{"compound": "rock-salt strontium oxide", "method": "LDA", "calculated bandgap energy [eV]": 3.1, "experiment": "band gap = 5.7 eV"}
{"compound": "HgPtTi", "space_group": "#129", "system": "shear strain of +2.4% between the [100] and [001] directions", "method": "PBEsol", "calculated bandgap energy [eV]": 0.0}
{"compound": "BaHfV2O8", "space_group": "P-3m1", "system": "+2% biaxial strain in the (10-10) plane, other dimensions held", "method": "optB88-vdW+U", "calculated bandgap energy [eV]": 3.3}
{"compound": "Al7Ni", "space_group": "#225", "method": "HSE06", "calculated bandgap energy [eV]": 0.0}